At the MACE-MPA-0+D3(BJ) (machine-learned potential) level, tetragonal tin in I4/mmm shows an average volume per atom of 36.3 Å³ per atom. Experiment gives Sn (I41/amd) a volume of 27.05 Å³/atom (diffraction).